{"compound": "cubic perovskite TiCaO3", "system": "at 3 gigapascals", "method": "PBEsol", "remark": "doubtful", "reciprocal of the direction-averaged inverse hole effective mass [m0]": 1.120}
{"compound": "Bi4MnZrCa2", "space_group": "P-4m2, No. 115", "method": "RPBE", "total magnetic moment per atom [μ_B/atom]": 0.38}
{"compound": "Nb3WS8", "space_group": "P-6m2, No. 187", "system": "+2% biaxial strain parallel to (0001), zero out-of-plane strain", "method": "PBE+D3(BJ)", "remark": "doubtful", "average DOS within approximately ±0.4 eV of the Fermi level [states/eV per atom]": 0.525}
{"compound": "BVSi2", "space_group": "R3m, No. 160", "system": "at 2 gigapascals", "method": "PET-OMat-S (machine-learned potential)", "V/N [Å^3/atom]": 12.3}
{"compound": "TaAlO4", "space_group": "Pc, No. 7", "method": "HSE06@PBE", "computed direct band gap [eV]": 5.260}
{"compound": "CdBr2", "system": "sheet", "method": "TPSS", "conduction band minimum below the vacuum level [eV]": 4.02}
{"compound": "Ti2PbBaO6", "space_group": "P4/mmm, No. 123", "system": "in the SrPbTi2O6 lattice", "method": "PBE", "remark": "doubtful", "reciprocal of the direction-averaged inverse hole effective mass [m0]": 0.865}
{"compound": "AlCuPt6", "space_group": "P4/mmm, No. 123", "method": "PBEsol", "V/N [Å^3/atom]": 14.4}
{"compound": "PbHf", "space_group": "Pm-3m, No. 221", "method": "PBEsol", "average DOS within approximately ±0.2 eV of the Fermi level [states/eV per atom]": 1.216}
{"compound": "In2Sc2BN5", "space_group": "R3m, No. 160", "method": "r2SCAN", "computed direct band gap [eV]": 1.836}
{"compound": "YGa2N3", "space_group": "P-3m1", "method": "rSCAN", "V/N [Å^3/atom]": 11.1}
{"compound": "Mg2AuIn", "space_group": "Pmm2", "system": "-2% biaxial strain in the (010) plane", "method": "PET-OMat-S (machine-learned potential)", "strain-induced change in total energy [meV atom⁻¹]": 4.237, "half-trace of the in-plane stress tensor (compression negative) [GPa]": -1.615}
{"compound": "cubic LaTiO3", "space_group": "Pm-3m", "method": "r2SCAN", "average DOS within approximately ±0.2 eV of the Fermi level [states/eV per atom]": 0.410}
{"compound": "AlCuRu2", "space_group": "Pmn2_1, No. 31", "method": "PBE", "average DOS within approximately ±0.2 eV of the Fermi level [states/eV per atom]": 0.934}
{"compound": "Ta2LiNaO6", "space_group": "R3, No. 146", "system": "-0.75% uniaxial strain parallel to [0001]", "method": "MACE-MPA-0 (machine-learned potential)", "V/N [Å^3/atom]": 11.7}
{"compound": "Al4GaSb5", "space_group": "Imm2, No. 44", "system": "+1% uniaxial strain parallel to [010]", "method": "PET-MAD-S 1.6 (machine-learned potential)", "V/N [Å^3/atom]": 29.6}
{"compound": "Au2PdAg", "space_group": "F-43m", "method": "r2SCAN", "lowest ω_opt(Γ) (< 0 if imaginary) [cm⁻¹]": 99.90}
{"compound": "Bh CoPt", "space_group": "P-6m2", "method": "r2SCAN", "remark": "doubtful: it includes the strain energy of another functional's geometry", "enthalpy of formation [eV per atom]": -0.06, "experiment": "CoPt (P4/mmm): formation enthalpy -25 kJ/mol (thermochemical compilation)"}
{"compound": "Zn2CaP2", "space_group": "P-3m1, No. 164", "system": "in the CaZn2As2 lattice", "method": "PET-MAD-S 1.6 (machine-learned potential)", "remark": "without LO-TO splitting", "highest phonon wavenumber at q = 0 (without LO–TO splitting) [cm⁻¹]": 269}
{"compound": "LuYLa2O6", "space_group": "Pm, No. 6", "system": "-3% uniaxial strain parallel to [001]", "method": "PBE", "strain-induced change in total energy [meV atom⁻¹]": 2.822, "axial stress under uniaxial loading (tensile positive) [GPa]": -2.383}
{"compound": "BaCaTi2O6", "space_group": "Fm-3m", "system": "-2.4% biaxial strain in the (001) plane", "method": "PET-OMat-S+D3(BJ) (machine-learned potential)", "V/N [Å^3/atom]": 11.8}
{"compound": "GeSiO4", "space_group": "P2_1/c, No. 14", "system": "-1% uniaxial strain parallel to [100]", "method": "PBE", "strain-induced change in total energy [meV atom⁻¹]": 0.866, "axial stress under uniaxial loading (tensile positive) [GPa]": -3.157}
{"compound": "CuW3Ti2", "space_group": "C2, No. 5", "system": "at 12 gigapascals", "method": "LDA", "average DOS within approximately ±0.2 eV of the Fermi level [states/eV per atom]": 0.983}
{"compound": "CuH4CoO4", "space_group": "P-1, No. 2", "method": "HSE06", "computed energy gap [eV]": 3.10}
{"compound": "BiCl3", "system": "2D sheet, biaxially strained in plane by +2.4%", "method": "PBEsol+D3", "conduction band minimum below the vacuum level [eV]": 4.38}
{"compound": "A7 Sb", "system": "uniaxial [11-20] strain of +1%, laterally clamped", "method": "PBEsol", "remark": "doubtful", "average DOS within approximately ±0.2 eV of the Fermi level [states/eV per atom]": 0.080}
{"compound": "Ni8CN", "space_group": "P4/mmm", "method": "r2SCAN", "average DOS within approximately ±0.2 eV of the Fermi level [states/eV per atom]": 1.225, "near-EF spin polarization [%]": -62.00, "largest local spin magnetic moment μ_spin [μB]": 0.813}
{"compound": "2H-WSe2", "space_group": "P6_3/mmc, No. 194", "system": "-1.2% uniaxial strain parallel to [0001]", "method": "LDA (VWN)", "computed direct band gap [eV]": 1.522, "experiment": "unstrained WSe2 (P63/mmc): smallest direct gap 1.62 eV (spectroscopic ellipsometry)"}
{"compound": "BiCdLi", "space_group": "F-43m, No. 216", "system": "in the LiMgBi lattice", "method": "PBEsol", "bulk modulus B [GPa]": 41}
{"compound": "Mo2WS4TeSe", "system": "2D sheet", "method": "PBE", "remark": "doubtful", "valence band maximum below the vacuum level [eV]": 5.23}
{"compound": "Al2GaYN4", "space_group": "P2/m, No. 10", "system": "in the YScAl2N4 lattice", "method": "PBEsol", "average nearest-neighbor distance [angstrom]": 2.122, "Ga-site bond length averaged over the 6 nearest neighbours [angstrom]": 2.232}
{"compound": "Ge4SSeTe2", "space_group": "Pm, No. 6", "method": "GW (G0W0@PBE)", "computed direct band gap [eV]": 0.996}